Computed values

* InGa2Zn (space group P4/mmm): HSE06 (remark: doubtful: it relaxed to a cell whose proportions differ from the given one's by over 8%; without LO-TO splitting) top optical phonon 156 cm⁻¹
* CsLiCu2Br4 (space group I222), +0.5% uniaxial strain along [100]: r2SCAN (remark: without LO-TO splitting) top optical phonon 306 cm⁻¹
* LiNi2P2 (space group I4/mmm): PBEsol (remark: without LO-TO splitting) top optical phonon 498 cm⁻¹
* K2AgIrCl6 (space group P-3m1), uniaxial strain ∥ [1-100]: +1%: Hartree-Fock (remark: without LO-TO splitting) top optical phonon 316 cm⁻¹
* ZnHg3S4 (space group Amm2): LDA (remark: without LO-TO splitting) top optical phonon 313 cm⁻¹
* Fe2MnPd (space group Cmmm): r2SCAN (remark: not the ground state; doubtful; without LO-TO splitting) top optical phonon 286 cm⁻¹
* TiSnS2Se2 (space group P-3m1): HSE06+D3(BJ) (remark: without LO-TO splitting) top optical phonon 357 cm⁻¹
* Ga3Al2P3Sb2 (space group Imm2), under biaxial strain of -3% in the (001) plane, other dimensions fixed: PBEsol (remark: without LO-TO splitting) top optical phonon 443 cm⁻¹
* InGaAl3N5 (space group R3m): PBEsol (remark: without LO-TO splitting) top optical phonon 826 cm⁻¹
* Ti6Al3C2N (space group Cm), (010) in-plane biaxial strain of +1.2%: MACE-MPA-0 (machine-learned potential) (remark: without LO-TO splitting) top optical phonon 632 cm⁻¹
* Ba4P2O (space group Cmce), +0.5% biaxial strain in the (001) plane: r2SCAN (remark: without LO-TO splitting) top optical phonon 385 cm⁻¹
* LuNi4Au (space group F-43m): HSE06 (remark: without LO-TO splitting) top optical phonon 324 cm⁻¹
* CoPdAs (space group F-43m): PET-OMat-S (machine-learned potential) (remark: without LO-TO splitting) top optical phonon 222 cm⁻¹
* PtRh2Ga (space group Cmmm): PET-MAD-S 1.6 (machine-learned potential) (remark: without LO-TO splitting) top optical phonon 256 cm⁻¹
* LaFeCoP2 (space group I-4m2): PBEsol (remark: without LO-TO splitting) top optical phonon 419 cm⁻¹
* CdHgSTe (space group Pmm2), (001) in-plane biaxial strain of +1.6%: PET-MAD-S 1.6 (machine-learned potential) (remark: without LO-TO splitting) top optical phonon 251 cm⁻¹
* 3R-CuAlO2, (10-10) in-plane biaxial strain of +2%: r2SCAN (remark: without LO-TO splitting) top optical phonon 731 cm⁻¹ [experiment: unstrained CuAlO2 (rhombohedral delafossite, R-3m): highest zone-centre phonon = 767.2 cm⁻¹ (Raman spectroscopy)]
* GaO (space group Immm): r2SCAN (remark: without LO-TO splitting) top optical phonon 590 cm⁻¹
* Li2PtO3 (space group C2/m): r²SCAN+D3(BJ) (remark: without LO-TO splitting) top optical phonon 615 cm⁻¹
* FeB (space group Cmcm): HSE06 (remark: doubtful: the run may have ended in a false, metastable or unconverged electronic or spin state; without LO-TO splitting) top optical phonon 832 cm⁻¹
* SiPtO4 (space group I41md): SevenNet-l3i5 (machine-learned potential) (remark: without LO-TO splitting) top optical phonon 821 cm⁻¹
* GeSc2Te4 (space group R3m): r²SCAN+rVV10 (remark: without LO-TO splitting) top optical phonon 251 cm⁻¹
* WSiC2 (space group P6_3mc): SevenNet-l3i5 (machine-learned potential) (remark: without LO-TO splitting) top optical phonon 857 cm⁻¹
* NbWTi2C4 (space group R3m): r2SCAN (remark: without LO-TO splitting) top optical phonon 707 cm⁻¹
* Y2In3Ga3N8 (space group P3m1): PET-OMat-S (machine-learned potential) (remark: without LO-TO splitting) top optical phonon 656 cm⁻¹
* Zr3TiN2 (space group Amm2): PBEsol (remark: without LO-TO splitting) top optical phonon 567 cm⁻¹
* LuInOS (space group Cmme): HSE06 (remark: without LO-TO splitting) top optical phonon 532 cm⁻¹
* NbSn3S8 (space group P-3m1): LDA (remark: doubtful: it relaxed to a cell whose proportions differ from the given one's by over 8%; without LO-TO splitting) top optical phonon 339 cm⁻¹
* VPt (space group P4/mmm), (001) in-plane biaxial strain of -2%: HSE06 (remark: without LO-TO splitting) top optical phonon 244 cm⁻¹
* Ba2LaNbO6 (space group C2/m), -2% uniaxial strain along [100]: r2SCAN (remark: without LO-TO splitting) top optical phonon 768 cm⁻¹
* Zn2STe (space group R3m), under +5.4% shear between [0001] and [1-100]: r2SCAN (remark: without LO-TO splitting) top optical phonon 326 cm⁻¹
* hcp Fe, (11-20) in-plane biaxial strain of +1.5%: LDA (remark: without LO-TO splitting) top optical phonon 322 cm⁻¹